compound; space group; functional; computed E_gap [eV]; experiment
RhTaO4; Cmm2; DD-r²SCANH with spin-orbit coupling; 1.72; -
Cd5H2F12; C2/m; HSE06+D3; 5.46; -
SrCa2B12O21; Pmn21; DD-r²SCANH with spin-orbit coupling; 10.72; -
yttrium monoaluminate perovskite; -; r2SCAN; 6.25; -
CrCo7As24; R-3; HSE06; 0.15; -
ordered Zn2Ge0.75Si0.25O4; P-4; evGW0; 5.24; -
LiZnBeAlS4; Pc; G0W0 with spin-orbit coupling; 5.24; -
In2Se3; R3m; HSE06; 1.34; band gap 1.25 eV (alpha (3R), rhombohedral layered, 300 K, scanning tunnelling spectroscopy)
ilmenite-type ZnGeO3; R-3; r2SCAN; 3.13; -
Ag2Nb3O7F3; P21; r²SCAN+rVV10; 1.94; -
In8Ga7Al16IrO48; P1; HSE06; 2.17; -
MnSn2O5; Cmcm; HSE06; 1.56; -
ScTi8N11; C2/m; r2SCAN; 0.00; -
PbGe12Si11O46(O2); P1; r2SCAN; 3.11; -
CsInSn3Se2S6; P-3m1; HSE06; 2.02; -
w-boron nitride; -; GW (G0W0 from r²SCAN); 7.37; BN (hexagonal, P63/mmc): band gap 6.4 eV (approximate)
Ti3AuGa2C2; P63/mmc; r2SCAN; 0.00; -
Hf5In2H4; I4/mmm; r2SCAN; 0.00; -
Bi2SF4; Cmc21; HSE06; 2.90; -
Nb3MoInB4; Immm; r²SCAN+rVV10; 0.00; -
Ba2SrWO6; C2/m; HSE06; 4.32; -
ordered KBaNbTe0.125S3.875; P1; HSEsol; 2.83; -
beryllium diphosphide; C2/c; HSE06; 1.54; -
TlSc5O8; C2/m; HSE06; 3.29; -